Task: estimate the r2SCAN+rVV10 result for ErSCl (#59) (at 600 K).
Answer: κ_lat (a axis) 3.5 W/mK, lattice thermal conductivity along [010] 3.2 W/mK and lattice part of the thermal conductivity along c 0.46 W/mK

Task: estimate the r²SCAN result for Al3O3(PO4) (#160) (at 300 K).
Answer: lattice thermal conductivity 13 W/mK, isotopically pure lattice thermal conductivity 13 W/mK, κ_lat (grain size 100 nm) 8.3 W/mK, thermal diffusivity α (lattice only) 5.1 mm²/s, volumetric heat capacity at constant volume 2.54 MJ/(m³ K) and heat-capacity-weighted relative anharmonic linewidth (% of phonon frequency) 1.3

Task: estimate the r2SCAN+rVV10 result for gray antimony (Sb) (at 300 K).
Answer: κ_lat (a axis) 7.1 W/mK, lattice thermal conductivity along [010] 7.1 W/mK and lattice part of the thermal conductivity along c 3.9 W/mK
When it is measured, the thermal conductivity is 28.5 W/(m K) (single crystal, in the basal plane, 298 K) and the thermal conductivity is 24 W/(m K) (rhombohedral, single crystal, along c, 298 K).

Task: estimate the r²SCAN result for CaSF (#64) (at 600 K).
Answer: κ_lat (a axis) 1.5 W/mK, lattice thermal conductivity along [010] 2.2 W/mK and lattice part of the thermal conductivity along c 2.2 W/mK

Q: What does r2SCAN+rVV10 give for Ag2CdP2S6 (#15) (at 300 K)?
A: The lattice thermal conductivity is 1.1 W/mK, the isotopically pure lattice thermal conductivity is 1.1 W/mK, the κ_lat (grain size 100 nm) is 0.78 W/mK, the thermal diffusivity α (lattice only) is 0.67 mm²/s, the volumetric heat capacity at constant volume is 1.69 MJ/(m³ K) and the heat-capacity-weighted relative anharmonic linewidth (% of phonon frequency) is 6.5.

Q: What does r²SCAN give for Sr6ScGa(BO3)6 (#148) (at 300 K)?
A: The κ_lat (a axis) is 2.4 W/mK, the lattice thermal conductivity along [010] is 2.4 W/mK and the lattice part of the thermal conductivity along c is 3.2 W/mK.

Q: What does r2SCAN+rVV10 give for copper cadmium indium selenide (Cu2CdIn2Se5) (#8) (at 300 K)?
A: The lattice thermal conductivity is 4.5 W/mK, the isotopically pure lattice thermal conductivity is 4.5 W/mK, the κ_lat (grain size 100 nm) is 2.1 W/mK, the thermal diffusivity α (lattice only) is 2.8 mm²/s, the volumetric heat capacity at constant volume is 1.59 MJ/(m³ K) and the heat-capacity-weighted relative anharmonic linewidth (% of phonon frequency) is 3.7.

Q: What does r²SCAN give for AgCuGeSe3 (Cc) (at 300 K)?
A: The lattice thermal conductivity is 1.1 W/mK, the isotopically pure lattice thermal conductivity is 1.1 W/mK, the κ_lat (grain size 100 nm) is 0.71 W/mK, the thermal diffusivity α (lattice only) is 0.63 mm²/s, the volumetric heat capacity at constant volume is 1.68 MJ/(m³ K) and the heat-capacity-weighted relative anharmonic linewidth (% of phonon frequency) is 5.5.

Task: estimate the r2SCAN+rVV10 result for TeSe2 (C2) (at 300 K).
Answer: lattice thermal conductivity 2.1 W/mK, isotopically pure lattice thermal conductivity 2.1 W/mK, κ_lat (grain size 100 nm) 1.6 W/mK, thermal diffusivity α (lattice only) 1.5 mm²/s, volumetric heat capacity at constant volume 1.39 MJ/(m³ K) and heat-capacity-weighted relative anharmonic linewidth (% of phonon frequency) 2.1

Task: estimate the r2SCAN+rVV10 result for calcium bismuth selenide (CaBi2Se4) (#166) (at 300 K).
Answer: κ_lat (a axis) 3.1 W/mK, lattice thermal conductivity along [010] 3.1 W/mK and lattice part of the thermal conductivity along c 0.92 W/mK

Q: What does r²SCAN give for Rb2LiAsO4 (Cmc21) (at 300 K)?
A: The κ_lat (a axis) is 1.2 W/mK, the lattice thermal conductivity along [010] is 0.73 W/mK and the lattice part of the thermal conductivity along c is 0.97 W/mK.

Task: estimate the r2SCAN+rVV10 result for Ca6P3N (R-3) (at 600 K).
Answer: lattice thermal conductivity 2.0 W/mK, isotopically pure lattice thermal conductivity 2.0 W/mK, κ_lat (grain size 100 nm) 1.7 W/mK, thermal diffusivity α (lattice only) 1.3 mm²/s, volumetric heat capacity at constant volume 1.56 MJ/(m³ K) and heat-capacity-weighted relative anharmonic linewidth (% of phonon frequency) 4.3

Q: What does r2SCAN+rVV10 give for CsMnP (P4/nmm) (at 600 K)?
A: The κ_lat (a axis) is 2.2 W/mK, the lattice thermal conductivity along [010] is 2.2 W/mK and the lattice part of the thermal conductivity along c is 0.57 W/mK.

Q: What does r2SCAN+U+rVV10 give for iron tetrafluoride (FeF4) (#14) (at 300 K)?
A: The κ_lat (a axis) is 1.6 W/mK, the lattice thermal conductivity along [010] is 3.3 W/mK and the lattice part of the thermal conductivity along c is 4.2 W/mK.

Task: estimate the r2SCAN+rVV10 result for potassium scandium phosphide (K3ScP2) (#72) (at 600 K).
Answer: κ_lat (a axis) 0.63 W/mK, lattice thermal conductivity along [010] 0.70 W/mK and lattice part of the thermal conductivity along c 1.0 W/mK

Task: estimate the r²SCAN result for BiIn2SbO8 (#65) (at 600 K).
Answer: κ_lat (a axis) 9.6 W/mK, lattice thermal conductivity along [010] 5.4 W/mK and lattice part of the thermal conductivity along c 10 W/mK

Task: estimate the r²SCAN result for scandium chromium nitride (ScCrN2) (#166) (at 600 K).
Answer: lattice thermal conductivity 19 W/mK, isotopically pure lattice thermal conductivity 19 W/mK, κ_lat (grain size 100 nm) 13 W/mK, thermal diffusivity α (lattice only) 5.0 mm²/s, volumetric heat capacity at constant volume 3.80 MJ/(m³ K) and heat-capacity-weighted relative anharmonic linewidth (% of phonon frequency) 1.6

Q: What does r²SCAN give for Ca3(BO3)As (#194) (at 600 K)?
A: The κ_lat (a axis) is 1.7 W/mK, the lattice thermal conductivity along [010] is 1.7 W/mK and the lattice part of the thermal conductivity along c is 1.7 W/mK.

Q: What does r2SCAN+U give for ilmenite NiTiO3 (R-3) (at 300 K)?
A: The lattice thermal conductivity is 12 W/mK, the isotopically pure lattice thermal conductivity is 12 W/mK, the κ_lat (grain size 100 nm) is 7.0 W/mK, the thermal diffusivity α (lattice only) is 4.0 mm²/s, the volumetric heat capacity at constant volume is 3.08 MJ/(m³ K) and the heat-capacity-weighted relative anharmonic linewidth (% of phonon frequency) is 2.0.

Q: What does r2SCAN+U give for magnesium nickel oxide (Mg2NiO3) (#71) (at 600 K)?
A: The κ_lat (a axis) is 16 W/mK, the lattice thermal conductivity along [010] is 14 W/mK and the lattice part of the thermal conductivity along c is 13 W/mK.

Q: What does r²SCAN give for TlBiP2S6 (P21) (at 300 K)?
A: The κ_lat (a axis) is 0.42 W/mK, the lattice thermal conductivity along [010] is 0.41 W/mK and the lattice part of the thermal conductivity along c is 0.39 W/mK.

Task: estimate the r²SCAN result for calcite-type scandium borate (#167) (at 300 K).
Answer: lattice thermal conductivity 18 W/mK, isotopically pure lattice thermal conductivity 18 W/mK, κ_lat (grain size 100 nm) 12 W/mK, thermal diffusivity α (lattice only) 6.9 mm²/s, volumetric heat capacity at constant volume 2.60 MJ/(m³ K) and heat-capacity-weighted relative anharmonic linewidth (% of phonon frequency) 1.1
As measured, ScBO3 (R-3c) has a thermal conductivity of 23 W/(m K) (along c, 300 K, absolute steady-state longitudinal heat flow).

Q: What does r2SCAN+rVV10 give for calcium zinc bismuth antimonide (Ca2ZnBiSb) (#36) (at 300 K)?
A: The κ_lat (a axis) is 1.7 W/mK, the lattice thermal conductivity along [010] is 0.89 W/mK and the lattice part of the thermal conductivity along c is 1.0 W/mK.

Task: estimate the r2SCAN+U result for bismuth cobalt oxide (Bi3CoO7) (#40) (at 300 K).
Answer: lattice thermal conductivity 2.1 W/mK, isotopically pure lattice thermal conductivity 2.1 W/mK, κ_lat (grain size 100 nm) 1.7 W/mK, thermal diffusivity α (lattice only) 0.84 mm²/s, volumetric heat capacity at constant volume 2.56 MJ/(m³ K) and heat-capacity-weighted relative anharmonic linewidth (% of phonon frequency) 3.5